Calculated properties

| Crystal | Symmetry | Case | Theory | Remark | V/N [Å³/atom] | measured |
|---|---|---|---|---|---|---|
| CGe12Si3 | P3m1 | - | BEEF-vdW | - | 22.0 | - |
| NbCo4Al | F-43m | uniaxial [001] strain of +0.75% | hybrid DFT (HSE06) | - | 11.7 | - |
| Pt3Li2 | P-3m1 | - | MS0 | - | 13.6 | - |
| CoSn2 | Fm-3m | -0.5% biaxial strain in the (001) plane | r2SCAN+rVV10+SOC | - | 18.9 | unstrained CoSn2 (I4/mcm): volume 18.42 Å³/atom (diffraction) |
| Zr2Zn2GaAl | P-6m2 | - | DFT-PBEsol | - | 16.9 | - |
| Ba4ZnO5 | I4 | - | rigid-ion Morse (force field) | doubtful: it relaxed to a cell whose proportions differ from the given one's by over 8% | 18.6 | - |
| RbBiO2 | C2/c | - | MACE-MPA-0 (machine-learned potential) | - | 23.3 | - |
| Ca2MgSe3 | P-3m1 | - | SCAN | - | 24.1 | - |
| RhCu | Amm2 | - | r2SCAN+rVV10 | - | 12.7 | - |
| PbSi3CGe3 | Pmm2 | biaxial ε_∥ = +3.6%, (100) plane | DFT-PBEsol | - | 21.3 | - |
| Li2MgZnAs2 | P-4m2 | m/n superlattice, m = 1, n = 1 | MS2 | - | 18.2 | - |
| Ta4HfNb3C4 | P1 | - | DFT-PBEsol | - | 13.9 | - |
| MgSbSe2I | C2/m | - | DFT (LDA) | - | 26.0 | - |
| Cu2CoIrS4 | Pm | - | LDA+U | - | 16.4 | - |
| B1 VC | - | - | r2SCAN-L | - | 9.0 | volume 9.14 Å³/atom (diffraction) |
| CsRbLa2O4 | P-6m2 | - | DFT (r2SCAN) | - | 20.4 | - |
| TaMoCuPt | Pmmm | - | DFT (r2SCAN) | - | 15.0 | - |
| Ba2IrO6 | Fm-3m | - | DFT (r2SCAN) | - | 15.2 | - |
| Ti4MoCo3 | P4/mmm | - | DFT-PBEsol | - | 13.3 | - |
| EuNi2Si2 | I4/mmm | - | LDA+U | - | 15.2 | - |
| KCuO | I4/mmm | biaxial ε_∥ = -3%, (001) plane | hybrid DFT (HSE06) | - | 19.2 | unstrained KCuO (I4/mmm): volume 19.82 Å³/atom (diffraction) |
| PtS | P42/m | biaxial ε_∥ = +1.5%, (001) plane | HISS+SOC | - | 17.3 | unstrained PtS (P42/mmc): volume 18.36 Å³/atom (diffraction) |
| 3R-WS2 | R3m | - | r2SCAN+D3(BJ) | - | 18.0 | volume 17.74 Å³/atom (diffraction) |
| Zn2SbBr | P-4m2 | - | DFT-PBEsol | - | 27.6 | - |
| cubic CsCdCl3 | Pm-3m | - | DFT (r2SCAN) | - | 29.0 | volume 28.12 Å³/atom (diffraction) |
| Sn3Si4C3 | R3m | biaxial ε_∥ = +3%, (0001) plane | r2SCAN+SOC | - | 18.8 | - |
| Ga3Al2P2Sb3 | R3m | - | DFT-PBEsol | - | 25.1 | - |
| Zr2Se | P4/nmm | - | DFT (LDA) | - | 20.0 | Zr2Se (Pnnm): volume 19.91 Å³/atom (diffraction) |
| WNi3Zn2 | P4/mmm | - | r2SCAN-L | - | 12.3 | - |
| α-AuO2F6 | - | at a pressure of 2 GPa | rVV10 | - | 12.3 | AuO2F6 (P-1) at ambient pressure: volume 13.27 Å³/atom (diffraction) |
| MgAu2SnSSe3 | Cm | - | optB88-vdW | - | 26.4 | - |
| Hf2WTiSi4 | Pmm2 | - | hybrid DFT (HSE06) | - | 16.3 | - |